DFT results

Formula	Symmetry	System	Functional	Remark	Result	observed
SiP	C2/m, #12	under uniaxial strain of -1.5% in the [010] direction	rVV10	-	calculated direct band gap 1.210 eV	unstrained SiP (Cmc21): band gap 1.71 eV
lead tin selenide PbSnSe<sub>2</sub>	P4/nmm, #129	-	r2SCAN	-	heat of formation -0.5 eV per atom	-
Pd4Ni	Fmmm	-	PET-OMat-S (machine-learned potential)	-	V/N 14 Å^3/atom	-
Ta-V-Ti-Ga compound TaVTi<sub>4</sub>Ga<sub>2</sub>	I4/mmm, #139	ε<sub>biax</sub> = +1% in the (001) plane	SevenNet-l3i5 (machine-learned potential)	doubtful: it relaxed to a cell whose proportions differ from the given one's by over 8%; without LO-TO splitting	highest optical phonon frequency at Γ 276 1/cm	-
tantalum carbide Ta<sub>3</sub>C<sub>2</sub>	P4/mbm, #127	-	r2SCAN	-	calculated band gap 0.0 eV	-
Zn2Hg2SSeTe2	Fmm2, #42	-	LDA	-	S-wave velocity of the polycrystalline material 1.690 km/s; θ<sub>D</sub> from elastic constants 189.3 K	-
Al<sub>2</sub>PSb	Pmc2<sub>1</sub>, #26	at p = 4 GPa	LDA	-	V/N 23 Å^3/atom	-
Ba2FeH6	Fm-3m	-	WC	-	B<sub>0</sub> 48 GPa	-